When SrNiH6 (R-3m, rhombohedral) is calculated with HSE06, the volume is 9.4 Å³ per atom.
We ran r²SCAN on A15 Nb3In (-1% (001) biaxial strain) and found that its volume is 18.5 Å³ per atom. In experiments on unstrained Nb3In (Pm-3n), the volume is 18.64 Å³/atom (diffraction).
We ran Stillinger-Weber (force field) on Cd2SeTe (P-4m2) (+1% uniaxial strain along [100]) and found that its volume is 30.9 Å³ per atom.
We ran HSE06 on Nb5Pd2 (I4/mmm, tetragonal) and found that its volume is 17.0 Å³ per atom.
We ran MACE-MPA-0 (machine-learned potential) on ScO2 (I4_1/amd, tetragonal) and found that its volume is 14.4 Å³ per atom.
We ran r²SCAN on In5GaN5As (Cm, monoclinic) (+1% (001) biaxial strain) and found that its volume is 16.7 Å³ per atom.
When YZrPt2 (P4/mmm, tetragonal) is calculated with r²SCAN, the volume is 20.1 Å³ per atom.
We ran PBEsol on CoCu4In (F-43m, cubic) and found that its volume is 12.9 Å³ per atom.
We ran r²SCAN on GeO2 (Pbca) and found that its volume is 9.7 Å³ per atom. When GeO2 (P42/mnm) is measured, the volume is 9.21 Å³/atom (diffraction).
We ran mBEEF on Hf3Ga2 (P4/mbm, tetragonal) (+3% (001) biaxial strain) and found that its volume is 18.8 Å³ per atom.
We ran r²SCAN on CsRbSrH4 (Cmcm, orthorhombic) and found that its volume is 25.2 Å³ per atom.
We ran PBEsol on K2ZnSe2 (Ibam, orthorhombic) and found that its volume is 28.7 Å³ per atom.